Formula & Space group & System & Method & Remark & Result & lab value \\
\hline
ordered Sn$_{0.25}$Ge$_{0.75}$S & Pm & ε$_{biax}$ = +2.4% in the (001) plane, all other strains zero & HSE06 hybrid DFT & - & calculated band gap 1.74 eV & Sn0.25Ge0.75S (Pnma): band gap 1.4 eV (nanostructure, diffuse reflectance) \\
Na$_2$Hf$_2$O$_5$ & C2/m & +0.75% [100] uniaxial strain & r2SCAN meta-GGA & - & static permittivity 9.3 & - \\
Lu$_3$ScS$_4$F$_4$ & I4mm & - & GGA-PBEsol & - & mean electron mass 0.41 electron masses & - \\
ScAgSSe & R3m & - & GAM & - & lowest optical phonon at the zone centre (negative if imaginary) 38.03 cm⁻¹ & - \\
LaMgPtGe2 & I-4m2 & - & HSE06 hybrid DFT & - & density of states within about 0.2 eV of the Fermi level 0.195 states/eV per atom; shear modulus (Hill average) 60.40 GPa; Young's modulus (Hill average) 150.9 GPa; elastic constant C11 168.0 GPa; elastic constant C12 59.91 GPa; elastic constant C13 68.37 GPa & - \\
InBSb$_2$ & P-4m2 & -2% [100] uniaxial strain & r2SCAN+D4 & - & density of states within about 0.2 eV of the Fermi level 0.092 states/eV per atom; energy relative to the unstrained cell 2.857 meV/atom; uniaxial stress, positive in tension -1.677 GPa & - \\
Ti2VWN2 & P4mm & - & GGA-PBEsol & - & calculated band gap 0.00 eV & - \\
rhombohedral perovskite KNbO$_3$ & - & under +4.5% shear between [11-20] and [1-100] & optB86b-vdW & - & energy relative to the unstrained cell 5.939 meV/atom; shear stress 3.227 GPa & - \\
trigonal Se & P3$_1$21 & under biaxial strain of -3% in the (0001) plane & r2SCAN+D3(BJ) & doubtful: two programs disagree under rev-vdW-DF2 & lattice constant c 5.095 Å; mean distance to the nearest neighbour 2.395 Å; shortest distance from Se to its first shell of neighbours 2.395 Å; longest distance from Se to its first shell of neighbours 2.395 Å & unstrained Se (gray, hexagonal, P3121): a = 4.364, c = 4.959 Å \\
ZrNi$_6$Si$_4$ & P-6m2 & - & r2SCAN+rVV10 & - & density of states within about 0.4 eV of the Fermi level 0.476 states/eV per atom & - \\
TaIrSn & F-43m & - & r2SCAN meta-GGA & - & density 13.75 g/cm³; mean distance to the nearest neighbour 2.682 Å; lattice constant a 6.193 Å; mean distance from the Sn site to its 4 nearest neighbours 2.682 Å & - \\
MnCd$_3$O$_4$ & Pmmm & - & r2SCAN meta-GGA & not the ground state & net moment 0.62 μB per atom & - \\
In4BiSb3 & I4mm & - & MACE-MPA-0 (machine-learned potential) & - & lowest optical phonon at the zone centre (negative if imaginary) 32.27 cm⁻¹ & - \\
Cd3Se2Te & P3m1 & - & Stillinger-Weber (force field) & - & volume 29.7 Å³ per atom & - \\
IrCuMg$_4$ & P4/mmm & - & PET-OMAD-S (machine-learned potential) & - & shear modulus (Hill average) 28.63 GPa; Young's modulus (Hill average) 74.55 GPa; elastic constant C11 106.6 GPa; elastic constant C12 51.32 GPa; elastic constant C13 38.49 GPa; elastic constant C33 97.16 GPa & - \\
Fe4Pd6ZnAg & I4/mmm & - & PBEsol+SOC & - & density of states within about 0.4 eV of the Fermi level 0.722 states/eV per atom; largest spin moment on one atom 3.011 μB; largest orbital moment on one atom, in size 0.074 μB & - \\
Al$_2$NiSi & P6$_3$/mmc & keeping the Mg$_2$NiSi lattice & MS-PBEl & - & density of states within about 0.2 eV of the Fermi level 0.652 states/eV per atom & - \\
MgSiN$_2$ & R-3m & - & RPA@r2SCAN & - & energy of formation -0.28 eV per atom & - \\
ordered Ga$_{0.2}$Al$_{0.8}$As & I-4m2 & - & GFN1-xTB (tight binding) & - & elastic Debye temperature 308.9 K & - \\
MgCdZnO$_3$ & Cm & - & GGA-PBEsol & - & lowest optical phonon at the zone centre (negative if imaginary) 86.17 cm⁻¹ & - \\
infinite-layer CaFeO$_2$ & P4/mmm & keeping the CaCuO$_2$ lattice & optB88-vdW+U & - & density of states within about 0.2 eV of the Fermi level 0.072 states/eV per atom; spin polarisation near the Fermi level 19.37 %; largest spin moment on one atom 3.696 μB & - \\
ordered MgBr$_{0.5}$I$_{1.5}$ & Pm & +3% [010] uniaxial strain & MACE-MPA-0+D3(BJ) (machine-learned potential) & - & volume 33.1 Å³ per atom & - \\
Rb$_3$LaBr$_6$ & R-3 & - & SevenNet-0 (machine-learned potential) & - & lowest optical phonon at the zone centre (negative if imaginary) 29.62 cm⁻¹ & - \\
Ir$_6$Zn$_3$AlGa$_2$ & Immm & - & r2SCAN+SOC & - & volume 13.6 Å³ per atom & - \\
HfW$_2$O$_8$ & C2/m & - & rVV10 & - & calculated smallest direct gap 3.685 eV & - \\
In2Al3As3Bi2 & Imm2 & - & PET-OMat-S (machine-learned potential) & - & energy of formation -0.15 eV per atom & - \\
BaSrS$_2$O$_6$ & R-3 & - & GGA-PBEsol & - & bulk modulus 48 GPa & - \\
CoInO4 & P21/c & on the lattice of IrInO4 & rMS-RPBEl & - & net moment 0.33 μB per atom & - \\
Al$_3$CoNi$_2$ & P4/mmm & - & PBEsol+DMFT & - & calculated band gap 0.00 eV & - \\
SrCa$_2$In$_3$Bi$_6$ & C2/m & - & PET-MAD-S 1.6 (machine-learned potential) & - & volume 30.3 Å³ per atom & - \\
ordered Ge$_{0.25}$Si$_{0.75}$ & P3m1 & - & HSE06 hybrid DFT & - & calculated smallest direct gap 1.384 eV & - \\
ZrSn$_2$CuN & P4/mmm & - & mBEEF & - & energy of formation 0.10 eV per atom & - \\